Within HSE06, YAsO2S (No. 156) is found to have a volume of 15.5 Å³ per atom. As measured, Ca3SiO (Pnma) has a volume of 20.98 Å³/atom (diffraction). Ca3SiO (No. 74) was studied in PBEsol, where its volume equals 20.2 Å³ per atom. AlIn5SbAs5 (P1) was studied in PBEsol, where its volume equals 28.7 Å³ per atom. HfLiNO (No. 59) was studied in SevenNet-l3i5 (machine-learned potential), where its volume equals 10.9 Å³ per atom. AlNi6Zr (No. 123) ((110) in-plane biaxial strain of -3%) was studied in HSE06, where its volume equals 11.4 Å³ per atom. Within r2SCAN+D3(BJ)-ATM, TaSrF7 (No. 11) is found to have a volume of 13.0 Å³ per atom. Within LDA, HfPt2Au (I4/mmm) is found to have a volume of 16.0 Å³ per atom. AlGa3As2Sb2 (No. 25) was studied in PET-OMAD-S (machine-learned potential), where its volume equals 25.6 Å³ per atom. Within PET-OMat-S (machine-learned potential), Ta2FeCoCu4 (Cmmm) is found to have a volume of 12.9 Å³ per atom. Within PBEsol, Zn2MgSe3 (No. 44) is found to have a volume of 23.6 Å³ per atom. Pd3Si2 (No. 164) was studied in r2SCAN, where its volume equals 15.0 Å³ per atom. In the lab, NbBaO3 (Pm-3m) shows a volume of 13.18 Å³/atom (diffraction). cubic perovskite NbBaO3 was studied in PBEsol, where its volume equals 13.6 Å³ per atom. Experiment gives AlYGe (Cmcm) a volume of 20.31 Å³/atom (diffraction). Within PET-MAD-S 1.6 (machine-learned potential), AlYGe (No. 11) is found to have a volume of 20.3 Å³ per atom. Within PET-MAD-S 1.6 (machine-learned potential), Cd4MgSe3Te2 (No. 160) is found to have a volume of 30.9 Å³ per atom. AgAlGeS4 (I-4) was studied in PET-OMAD-S (machine-learned potential), where its volume equals 21.8 Å³ per atom. Mg2PH (No. 166) was studied in LDA, where its volume equals 13.9 Å³ per atom.